Simulation summary

* orthorhombic WCrGe2Si2 (Amm2, #38), biaxially strained by +2% in the (100) plane: LDA DOS within ~0.2 eV of E_F 0.195 states/eV per atom, E_strain 15.35 meV/atom, average of the two in-plane principal stresses (tension taken as positive) 8.861 GPa
* orthorhombic ordered AlP0.8As0.2 (Imm2, #44), uniaxial strain ∥ [100]: -3%: GFN1-xTB (tight binding) mean atomic volume 21.1 Å³/atom
* orthorhombic BaCO3 (Pnma, #62): HSE06@PBE calculated band-gap energy 6.07 eV
* antifluorite Mg2Sn (Fm-3m), at 3 GPa: r2SCAN (remark: doubtful: the gap is so narrow that the bands may be inverted) effective mass of electrons 0.23 m₀; vs expt.: Mg2Sn (Fm-3m) at ambient pressure: electron mass 1.2 m_e (density-of-states mass)
* monoclinic LaScTa2O8 (Cm, #8), (001) in-plane biaxial strain of +2%, no out-of-plane cell relaxation: PBEsol calculated band-gap energy 3.21 eV
* TiOTe (P3m1): PBE+rVV10L mean atomic volume 18.9 Å³/atom
* hexagonal PbZnSSe (P-6m2, #187): LDA calculated band-gap energy 0.00 eV
* trigonal ordered Hg0.5Cd0.5Se (P3m1, #156), at 4 GPa: MS2 (remark: doubtful: the gap is so narrow that the bands may be crossed or inverted) calculated lowest direct band-gap energy E_dir 0.072 eV
* Hf2Au (I4/mmm), +1.5% biaxial strain in the (001) plane: PET-MAD-S 1.6 (machine-learned potential) lowest optical-branch frequency at the BZ center (negative for an imaginary mode) 84.32 cm^-1
* monoclinic InSbSeTe2 (P2_1/m, #11): PET-OMAD-S+D3(BJ) (machine-learned potential) lowest optical-branch frequency at the BZ center (negative for an imaginary mode) 49.10 cm^-1
* BiSbTe3, sheet, +4.5% equibiaxial in-plane strain: LDA CBM depth below vacuum 5.25 eV
* monoclinic ScNb3 (P2/m, #10), uniaxial strain ∥ [100]: -3%: r2SCAN DOS within ~0.2 eV of E_F 1.210 states/eV per atom
* Ba2LaFe3O9 (P-3m1), +2% uniaxial strain along [11-20]: LDA magnetic moment 0.63 μB per atom
* Sc3Ga2N5 (C2/m): PBE reciprocal of the direction-averaged inverse hole effective mass 0.436 m₀
* rhombohedral ScAl2InO6 (R3, #146): r2SCAN a-axis lattice constant 5.110 Å, unit-cell edge length c 13.24 Å, ρ 5.152 g/cm3, mean NN distance 1.922 Å
* hexagonal NbVO4 (P-6m2, #187): TPSS DOS within ~0.2 eV of E_F 0.517 states/eV per atom, DOS spin polarization near E_F -10.01 %, maximum spin magnetic moment on a single atom 0.646 μ_B